{"compound": "Mg3V2As3", "space_group": "R32", "method": "DFT (PBEsol)", "formation energy [eV per atom]": -0.07}
{"compound": "Cs3LaBr6", "space_group": "Fm-3m", "method": "DFT (PBEsol)", "density [g/cm³]": 3.482, "mean distance to the nearest neighbour [Å]": 3.241, "lattice constant a [Å]": 12.47, "mean distance from the La site to its 6 nearest neighbours [Å]": 2.890}
{"compound": "Co2ZrSi6", "space_group": "P-3m1", "method": "DFT (PBE)", "density of states within about 0.2 eV of the Fermi level [states/eV per atom]": 0.308}
{"compound": "GeSi3O8", "space_group": "Cmmm", "method": "r2SCAN+rVV10", "calculated band gap [eV]": 4.32}
{"compound": "V2InO4", "space_group": "Fd-3m", "method": "SevenNet-l3i5 (machine-learned potential)", "remark": "not the ground state", "volume [Å³ per atom]": 12.4}
{"compound": "AgLiO", "space_group": "P4/mmm", "method": "revPBE", "formation energy [eV per atom]": -0.81}
{"compound": "ordered GaP0.25As0.5Sb0.25", "space_group": "Cm", "method": "PET-OMAD-S (machine-learned potential)", "remark": "without LO-TO splitting", "highest zone-center phonon frequency [cm⁻¹]": 341}
{"compound": "A-type scandia", "method": "DFT (PBE)", "remark": "doubtful: it includes the strain energy of another functional's geometry", "formation energy [eV per atom]": -3.43, "expt.": "Sc2O3 (cubic, Ia-3): formation enthalpy = -1909 kJ/mol"}
{"compound": "GaAl2B2N5", "space_group": "R3m", "system": "on the lattice of InAl2B2N5", "method": "DFT (PBEsol)", "mean distance to the nearest neighbour [Å]": 1.738, "mean distance from the Ga site to its 4 nearest neighbours [Å]": 1.938}
{"compound": "rock-salt rubidium iodide", "method": "GW (G₀W₀@PBE)", "calculated smallest direct gap [eV]": 5.935, "expt.": "band gap = 6.37 eV"}
{"compound": "SnSiO4", "space_group": "P21", "system": "+1% biaxial strain in the (010) plane", "method": "DFT (PBEsol)", "lattice constant a [Å]": 5.384, "lattice constant b [Å]": 4.227, "lattice constant c [Å]": 7.886, "density [g/cm³]": 3.901, "mean distance to the nearest neighbour [Å]": 1.746, "shortest distance from Sn to its first shell of neighbours [Å]": 1.937}
{"compound": "InGaO3", "space_group": "Cm", "system": "+3.6% biaxial strain in the (001) plane, other dimensions held", "method": "DFT (PBE)", "mean electron effective mass [electron masses]": 0.17}
{"compound": "Fe2OSe", "space_group": "Cmmm", "method": "PET-OMat-S (machine-learned potential)", "shear modulus (Hill average) [GPa]": 43.83, "Young's modulus (Hill average) [GPa]": 108.4, "Poisson's ratio (Hill average)": 0.236, "longitudinal speed of sound in a polycrystal [km/s]": 4.833, "transverse speed of sound in a polycrystal [km/s]": 2.840, "elastic Debye temperature [K]": 373.6}
{"compound": "Mo3Ni3Ge2Si", "space_group": "P-6", "method": "LAK", "density of states within about 0.2 eV of the Fermi level [states/eV per atom]": 0.753}
{"compound": "hexagonal close-packed nickel", "method": "SCAN", "net magnetic moment [μB per atom]": 0.71, "expt.": "Ni (Fm-3m): saturation moment per atom = 0.606 μB (at absolute zero)"}
{"compound": "Sc2YAlO6", "space_group": "R3", "method": "RPBE", "formation energy [eV per atom]": -3.34}
{"compound": "ordered Sr5Ge1.5Si1.5", "space_group": "F222", "system": "+1.5% biaxial strain in the (100) plane", "method": "DFT (PBEsol)", "volume [Å³ per atom]": 32.1}
{"compound": "ordered Cd0.5Zn0.5GeO3", "space_group": "R3", "method": "DFT (PBE)", "calculated smallest direct gap [eV]": 1.612}
{"compound": "Pb2ZrTiO6", "space_group": "P4mm", "method": "DFT (PBEsol)", "calculated smallest direct gap [eV]": 2.796}
{"compound": "Na3SbSeS3", "space_group": "R3m", "system": "-1.5% biaxial strain in the (0001) plane", "method": "HSE06@PBE", "calculated band gap [eV]": 2.80}
{"compound": "TiWCu3Ni3", "space_group": "Pmm2", "method": "DFT (PBE)", "volume [Å³ per atom]": 12.7}
{"compound": "ZnSnN2", "space_group": "Ima2", "method": "PET-OMat-S+D3(BJ) (machine-learned potential)", "bulk modulus [GPa]": 137}
{"compound": "TiWN2", "space_group": "P-6m2", "system": "P-6m2 order with 25% unlike pairs", "method": "DFT (r2SCAN)", "density of states within about 0.4 eV of the Fermi level [states/eV per atom]": 0.192, "energy relative to the P-6m2 order with 8% unlike pairs [meV/atom]": -192.0}
{"compound": "Hf4S7Se", "space_group": "P3m1", "method": "r2SCAN+D3(BJ)", "mean electron effective mass [electron masses]": 0.64}
{"compound": "LaY5Al2O12", "space_group": "Cm", "method": "SevenNet-0 (machine-learned potential)", "volume [Å³ per atom]": 13.8}
{"compound": "KV2O5", "space_group": "Pmmn", "method": "MACE-MPA-0 (machine-learned potential)", "lowest optical phonon at the zone centre (negative if imaginary) [cm⁻¹]": -172.7}
{"compound": "silica", "space_group": "I41/amd", "system": "at 4 GPa", "method": "DFT (PBEsol)", "volume [Å³ per atom]": 8.5, "expt.": "SiO2 (P3221) at ambient pressure: volume = 12.58 Å³/atom (298 K, diffraction)"}
{"compound": "ordered W0.5Mo0.5SeTe", "space_group": "P-6m2", "system": "+2.4% biaxial strain in the (0001) plane, other dimensions held", "method": "rev-vdW-DF2", "mean in-plane stress, positive in tension [GPa]": 4.099}
{"compound": "BeGeP2", "space_group": "I-42d", "system": "-1.5% uniaxial strain along [001]", "method": "DFT (PBEsol)", "lowest optical phonon at the zone centre (negative if imaginary) [cm⁻¹]": 129.9}
{"compound": "Ga2B3N3P2", "space_group": "Cm", "system": "at 15 GPa", "method": "PBE0@PBE", "calculated smallest direct gap [eV]": 3.387}
{"compound": "ordered P2Se0.5S2.5", "space_group": "Cm", "system": "at 2 GPa", "method": "PET-MAD-S 1.6+D3(BJ) (machine-learned potential)", "lowest optical phonon at the zone centre (negative if imaginary) [cm⁻¹]": 51.22}
{"compound": "carbon", "space_group": "Fd-3m", "system": "-1.5% uniaxial strain along [110]", "method": "r2SCAN+D3(BJ)", "lowest optical phonon at the zone centre (negative if imaginary) [cm⁻¹]": 1330, "mean electronic relative permittivity": 5.752, "long-wavelength refractive index (mean over directions)": 2.398, "expt.": "unstrained C (diamond, Fd-3m): electronic permittivity = 5.85 (square of refractive index), refractive index = 2.4 (293 K)"}